First-principles data

formula, space group, functional, remark, calculated band-gap energy [eV], measured
RbCuTe2, P21/c, HSE06, -, 1.1, -
Zn7Be8IrS16, P1, r2SCANh, -, 1.6, -
Ca2BiFeS5, Pnma, HSE06, -, 1.9, -
PbDy2Te4, Pnma, r2SCAN+rVV10, 4f levels left out, 1.2, -
LiGe2N3, Cmc21, an optimally tuned hybrid with spin-orbit coupling, -, 4.9, band gap 4.16 eV
RhNb9S20, P-1, r2SCAN+rVV10, -, 0.0, -
Sc2Cu3Si, P6_3/mmc, r²SCAN, -, 0.0, -
Rb3YO3, C2/m, r²SCAN, -, 2.6, -